Compound  Symmetry  System  Functional  Remark  E_vac − EF [eV]  expt.
CdO  Fm-3m  (110) facet, 11.8 Å thick  PBE+D3  -  4.94  -
Pt2GeSi  P21/m  (010) surface, 7.4 Å film  LDA  -  4.98  -
NbS2  -  neutral Nb vacancy in a sheet, 36-atom cell  PBE  -  6.11  -
La4BiSb  I4mm  (100) facet, 4.7 Å thick  PBE  -  2.76  -
TaB  Fm-3m  (001) surface, 4.6 Å film  PBE  -  4.57  TaB (Cmcm): work function 2.9 eV
CoCu2  P-3m1  (0001) surface, 19.0 Å film  revPBE  -  4.73  -
Hf2CN  C2/m  (010) facet, 8.1 Å thick  r2SCAN  -  3.11  -
MgAg2La  Fm-3m  (110) facet, 10.1 Å thick  PBEsol  -  2.77  -
AgF2  P2_1/c  ultrathin sheet, 1 monolayer  PBE+D3(BJ)  -  7.09  -
Si2CGe  Pmn2_1  (100) facet, 5.2 Å thick  PBE  -  4.78  -
rock-salt NbC  Fm-3m  (001) surface, 11.1 Å film  r2SCAN  -  3.62  NbC (Fm-3m): work function 4.1 eV
Cr2SbBr2I  Pmm2  ultrathin sheet, 1 monolayer  rev-vdW-DF2  doubtful  5.38  -
WGeSi  I4mm  (100) facet, 4.9 Å thick  PBE  -  4.74  -
PtNiGe2  Pmc2_1  (010) facet, 6.0 Å thick  PBE  -  4.69  -
Re3Co  P6_3/mmc  (10-10) facet, 13.8 Å thick  PBE  -  4.72  -
CuCrS2  R3m  (11-20) facet, 3.5 Å thick  SCAN  -  5.04  -